1. Mn3Zn2Ga2 [C2/m]: HSE06 theoretical bandgap energy 0.0 eV
2. Mg2PN3 [Cmc21], Co substituting for P, 1 in 6: DSH (remark: doubtful) theoretical largest energy gap near the Fermi level 3.380 eV [lab value: undoped Mg2PN3 (Cmc21): band gap = 5.3 eV (powder, N K-edge X-ray emission and absorption spectroscopy)]
3. orthorhombic HfTiNbSi6(110) surface [Imm2, orthorhombic], 4.6 Å thick: PET-OMat-S (machine-learned potential) surface formation energy 1.2 J/m^2
4. tetragonal Pb2CdS2Se [I4/mmm, tetragonal], Al-on-Pb substitution (Al(Pb)), sublattice concentration 1/10: GGA-PBEsol lattice parameter a 4.073 angstrom, lattice parameter c 17.48 angstrom, average distance from the dopant site to its 6 nearest neighbors 2.628 angstrom, volumetric strain based on volume per atom -1.844 %
5. hexagonal HfAuIn [P-6m2, hexagonal]: TM (remark: doubtful) electronic density of states near the Fermi level (within about 0.4 eV) 0.486 states/eV per atom
6. tetragonal Zr3SiO8 [I-42m, tetragonal], F-on-O substitution (F(O)) (4-fold site), sublattice concentration 1/32: HSE06 theoretical largest energy gap near the Fermi level 4.636 eV, theoretical HOMO-LUMO gap 0.901 eV, net spin magnetisation per cell 1 Bohr magnetons, highest spin moment of any atom 0.473 Bohr magnetons
7. rock-salt zinc(II) sulfide: GGA-PBEsol electronic density of states near the Fermi level (within about 0.4 eV) 0.296 states/eV per atom
8. orthorhombic trititanium aluminide [Pmmn, orthorhombic]: r²SCAN electronic density of states near the Fermi level (within about 0.2 eV) 0.815 states/eV per atom